DFT results

Formula & Space group & Case & Theory & Result & experiment \\
\hline
CdZn3SeS3 & Cm & - & DFT (r2SCAN) & volume 21.7 Å³/atom & - \\
tetragonal Ca$_{10}$Sb$_2$Te$_7$ & I$\bar{4}$m2 & - & r2SCAN+rVV10 & ΔE$_f$ -1.70 eV/atom & - \\
hexagonal AlNiLa$_3$S$_7$ & P6$_3$ & - & DFT (r2SCAN) & bulk modulus B$_0$ 59 GPa & - \\
cubic Mn$_3$CdTe$_4$ & P$\bar{4}$3m & - & hybrid DFT (HSE06) & calculated E$_g$ 2.47 eV & - \\
hexagonal SnMn & P6/mmm & - & DFT (r2SCAN) & ΔE$_f$ -0.04 eV/atom & - \\
rhombohedral LaBO$_3$ & R$\bar{3}$c & - & r2SCAN+rVV10 & density 4.73 g/cc; decomposition energy (negative if stable) 82 meV atom⁻¹; crystal binding energy relative to isolated atoms 7.10 eV/atom & LaBO3 (high-temperature monoclinic, P21/m): density 5.12 g/cm³ (X-ray density) \\
tetragonal AlPd$_4$Ca & P4/mmm & point defect B$_{i}$ & DFT (r2SCAN) & B binding energy (one added atom) 2.21 eV; volume occupied by a single inserted B atom 5.2 Å³; change in total magnetic moment of the cell on adding one B atom 0.00 μ_B & - \\
orthorhombic GaSr$_5$O$_2$ & Cmmm & - & DFT (r2SCAN) & net spin moment 0.00 μB/atom & - \\
hexagonal Mg$_3$BaSb$_3$ & P6$_3$/mmc & - & DFT (r2SCAN) & volume 33.3 Å³/atom & - \\
orthorhombic Ga$_{12}$Mn$_5$ & Amm2 & (101) surface plane & DFT (r2SCAN) & surface energy σ 1.02 J m-2 & - \\
rhombohedral Pb$_2$Tl$_2$S$_3$ & R$\bar{3}$m & - & r2SCAN+rVV10 & bulk modulus B$_0$ 36 GPa & - \\
cubic InMg$_3$Te$_4$ & Pm$\bar{3}$m & - & DFT (r2SCAN) & density 5.28 g/cc; decomposition energy (negative if stable) 99 meV atom⁻¹; crystal binding energy relative to isolated atoms 2.89 eV/atom; total density of states (TDOS) at E$_F$ 0.14 per eV per atom & - \\
cubic TaPdBaRbO$_6$ & F$\bar{4}$3m & - & r2SCAN+rVV10 & bulk modulus B$_0$ 178 GPa & - \\
tetragonal Al$_6$Co$_2$MgO$_{12}$ & I4$_1$/amd & - & r2SCAN+U+rVV10 & shear modulus μ 102 GPa; elastic modulus 263 GPa & - \\
monoclinic Gd$_2$O$_6$Se & C2/c & - & hybrid DFT (HSE06) & calculated E$_g$ 5.06 eV & - \\
tetragonal Pt$_9$Cr$_2$Mg & P4/mmm & (113) surface plane & DFT (r2SCAN) & r2SCAN-calculated energy of nondissociative adsorption of CO$_2$ -0.77 eV & - \\
Fe2GeO5 & Pnma & - & DFT (PBEsol) & volume 12.2 Å³/atom & - \\
rhombohedral HfIn$_4$Lu$_{15}$N$_{20}$ & R3m & - & DFT (r2SCAN) & net spin moment 0.00 μB/atom & - \\
monoclinic MoW$_2$Fe$_2$O$_{12}$ & C2/c & - & r2SCAN+U & net spin moment 0.00 μB/atom & - \\
Zr9N10 & R-3m & - & DFT (r2SCAN) & volume 12.0 Å³/atom & - \\
rhombohedral Pd$_4$Sb & R$\bar{3}$m & (0001) surface plane & DFT (r2SCAN) & E$_{vac}$ − E$_F$ 4.81 eV & - \\
HfSnO4 & P21212 & - & r2SCAN+rVV10 & volume 11.9 Å³/atom & - \\
orthorhombic V$_2$O$_5$ & Pnma & - & r2SCAN+rVV10 & volume 12.4 Å³/atom & V2O5 (Pmmn): volume 12.80 Å³/atom (292 K, diffraction) \\
tetragonal Ag$_4$Li$_2$K$_3$Sb$_3$S$_{12}$ & I$\bar{4}$ & - & r2SCAN+rVV10 & volume 24.2 Å³/atom & - \\
CsLa8Zn4Ge3AsO9 & P21/m & - & DFT (r2SCAN) & bulk modulus B$_0$ 79 GPa & - \\
monoclinic Hf$_2$Ag$_5$F$_{13}$ & C2/m & - & r2SCAN+rVV10 & bulk modulus B$_0$ 58 GPa & - \\
hexagonal Ti$_2$Ta$_2$C$_2$Bi & P6$_3$/mmc & - & DFT (r2SCAN) & volume 14.8 Å³/atom & - \\
hexagonal As$_4$O$_6$ & P6$_3$/mmc & - & hybrid DFT (HSE06) & calculated E$_g$ 5.13 eV & As4O6 (monoclinic, P21/c): band gap 4.0 eV \\
Zr11N12 & P-3m1 & - & DFT (r2SCAN) & net spin moment 0.00 μB/atom & - \\
hexagonal W$_2$TaScC$_4$ & P6$_3$mc & - & DFT (r2SCAN) & bulk modulus B$_0$ 313 GPa & - \\
Hf2TiSnO8 & P2 & - & r2SCAN+rVV10, averaged at 300 K & avg. m$_h$* 3.83 mₑ & - \\
monoclinic Pd$_3$NiSi$_4$ & C2/m & - & DFT (r2SCAN) & ΔE$_f$ -0.36 eV/atom & - \\